First-principles data

ZrSiN2O in Cc | PBEsol | orientationally averaged refractive index in the long-wavelength limit 2.098
monoclinic Ag2ZnSiS3Se in Cm | HSE06 | E_form -0.56 eV per atom
MgTiIrZn in F-43m | PBEsol | density of electronic states g(E) within roughly 0.2 eV on either side of the Fermi level 0.767 states/eV per atom | mean magnitude of the group velocity on the Fermi surface 3.154 10⁵ m/s | shear modulus (VRH average) 50.67 GPa | VRH Young's modulus 136.4 GPa | single-crystal elastic constant C11 179.8 GPa | single-crystal elastic constant C12 130.8 GPa
epsilon-InSe in P-6m2, +1.5% uniaxial strain along [11-20], other dimensions held | RS-DDH | calculated band gap Eg 1.09 eV; vs observed: unstrained InSe (P-6m2): band gap 1.31 eV (4 K, near-band-edge photoluminescence peak)
Zn3Cu in I4/mmm, on the lattice of Au3Cu | r²SCAN (remark: without LO-TO splitting) | highest-frequency Γ mode without LO–TO splitting 117 1/cm
tetragonal Ti5SiMo2Ru4 in I4/mmm | SevenNet-0 (machine-learned potential) | bulk modulus B0 202 GPa
monoclinic Mg3Zn3S2Se4 in Cm, +2% uniaxial strain along [010] | r²SCAN+SOC | calculated band gap Eg 2.44 eV
orthorhombic MoAl2 in Cmcm | HSEsol | density of electronic states g(E) within roughly 0.2 eV on either side of the Fermi level 0.180 states/eV per atom
monoclinic Sr4SbBr5 in C2/m | r²SCAN+D3(BJ)-ATM | E_form -2.28 eV per atom
Sc3H2FBr3I3 in Cm | HSE06+D3(BJ) | E_form -1.89 eV per atom
ZrCo3B in Pm-3m, on the lattice of ZrRh3B | PBEsol (remark: without LO-TO splitting) | highest-frequency Γ mode without LO–TO splitting 476 1/cm
tetragonal Co3ZnAl2 in P4/mmm | PBEsol (remark: without LO-TO splitting) | highest-frequency Γ mode without LO–TO splitting 399 1/cm
rhombohedral MgLu2IrO6 in R-3 | MS-B86bl | density of electronic states g(E) within roughly 0.2 eV on either side of the Fermi level 0.485 states/eV per atom | spin polarization near the Fermi level -73.78 % | largest atomic spin magnetic moment 0.601 μB
GaB2N2P in I-4m2, +1.2% biaxial strain in the (001) plane | r²SCAN | volume per atom 9.8 Å3/atom
hexagonal SrZn5 in P6/mmm, on the lattice of SrPt5 | r²SCAN+rVV10+SOC | density of electronic states g(E) within roughly 0.2 eV on either side of the Fermi level 0.340 states/eV per atom
monoclinic Ta6O in C2/m, -1.2% biaxial strain in the (001) plane | HSE06 | density of electronic states g(E) within roughly 0.2 eV on either side of the Fermi level 0.403 states/eV per atom | E(ε) − E(0) 5.244 meV per atom | mean in-plane normal stress in the tension-positive convention -4.482 GPa
trigonal Mg2SiO4 in P-3m1, +3% biaxial strain in the (0001) plane | r²SCAN+D3(BJ)-ATM | static εr 9.3; vs observed: unstrained Mg2SiO4 (Pnma): static permittivity 6.22
hafnon (HfSiO4) | PET-OMat-S+D3(BJ) (machine-learned potential) | κl,avg (300 K) 18.84 W/m-K | κL perpendicular to c at room temperature 17.62 W/m-K | κL along the c axis at room temperature 21.27 W/m-K | Tr(κL)/3 at room temperature with zero isotopic mass variance 18.97 W/m-K; vs observed: thermal conductivity 13.3 W/(m K) (polycrystal, 97.6% dense, 303 K, laser flash and hot disk), thermal conductivity 11 W/(m K) (polycrystal, 295 K)
CdPb3Se3Te in R3m | GFN1-xTB (tight binding) | min. optical phonon freq. at Γ (imag. as negative) 42.32 1/cm
monoclinic TiV3Mo2Ru2N4 in C2 | TPSS (remark: doubtful: it includes the strain energy of another functional's geometry) | Ti2MoRuN2–V2MoRuN2 mixing energy (Imm2 endmembers as reference) 7.012 meV per atom
tetragonal CaMgAu2 in P4/mmm | PBEsol | volume per atom 20.1 Å3/atom
monoclinic SiCO2Cl in C2/m | PBEsol (remark: without LO-TO splitting) | highest-frequency Γ mode without LO–TO splitting 1666 1/cm
rhombohedral Li4SrAs2 in R-3m | r²SCAN | ρ_calc 3.288 g/cc | ⟨dNN⟩ 2.673 Å | lattice parameter along the a axis 4.394 Å | unit cell dimension c 24.03 Å | mean As-site bond distance (CN = 7) 2.670 Å
In5PSb4 in I-4 | optPBE-vdW (remark: without LO-TO splitting) | highest-frequency Γ mode without LO–TO splitting 273 1/cm
trigonal ZrSn2S4Se2 in P3m1, +3% uniaxial strain along [11-20] | HSE06+D3(BJ) | min. optical phonon freq. at Γ (imag. as negative) 26.58 1/cm
TaVN2 in P-6 | PBEsol | volume per atom 10.3 Å3/atom
Na2CdSnSeS3 in P1 | PBEsol | average electronic part of the relative permittivity 4.864 | orientationally averaged refractive index in the long-wavelength limit 2.205
cubic HfNiZn2 in F-43m | r²SCAN | ρ_calc 10.60 g/cc | ⟨dNN⟩ 2.655 Å | lattice parameter along the a axis 6.132 Å | mean Ni-site bond distance (CN = 8) 2.655 Å
Zn4SSe3 in P-43m | PBEsol+U | volume per atom 21.7 Å3/atom
Cu3PS4 in Pmn21, -1.5% biaxial strain in the (010) plane | r²SCAN+D3(BJ) (remark: without LO-TO splitting) | highest-frequency Γ mode without LO–TO splitting 519 1/cm; vs observed: unstrained Cu3PS4 (Pmn21): highest zone-centre phonon 539 cm⁻¹ (298 K, A' mode, IR and Raman)
cubic Ca2AlVO6 in Fm-3m | PET-MAD-S 1.6 (machine-learned potential) | bulk modulus B0 194 GPa
Ta5MoN6 in Imm2 | vdW-DF3-opt2 | density of electronic states g(E) within roughly 0.4 eV on either side of the Fermi level 0.288 states/eV per atom